Computed values

Co4HfZrSi4 in Cmmm, #65, +5.4% shear, axes [010] and [100] / DFT (PBEsol) / computed Eg: 0.00 eV
L12 Ni3Pt / DFT (LDA) / computed Eg: 0.00 eV
MnCoAlSi in F-43m, #216 / DFT (r2SCAN) / computed Eg: 0.00 eV
PbBr2 in Cmce, #64, ε_biax = -0.5% in the (001) plane / GW (G₀W₀@LDA) / computed Eg: 3.77 eV [expt.: unstrained PbBr2 (Pnma): band gap = 4.1 eV (8 K, two-photon excitation spectroscopy)]
SnSSe in Cc, #9 / hybrid DFT (HSE06) / computed Eg: 2.00 eV [expt.: SnSSe (alloy, P-3m1): band gap = 1.59 eV (nanostructure, diffuse reflectance)]
LaOs3Sn2 in P6/mmm / WC / computed Eg: 0.00 eV
NaBi2 in Fd-3m, #227 / TPSS / computed Eg: 0.00 eV
TaPtSe4 in P2/m, #10 / DFT (LDA) / computed Eg: 0.00 eV